DFT results

DFT-LDA run on MnCo2Al [Fm-3m], +1.5% biaxial strain in the (001) plane finished: net magnetic moment = 1.00 μB per atom [experimental value: MnCo2Al (Fm-3m): net moment = 1 μB/atom (at 4.2 K, by magnetometry, on a polycrystal)]
r2SCAN meta-GGA run on Ba2CuFeO3S [P4/nmm], -1.2% biaxial strain in the (100) plane finished: net magnetic moment = 0.61 μB per atom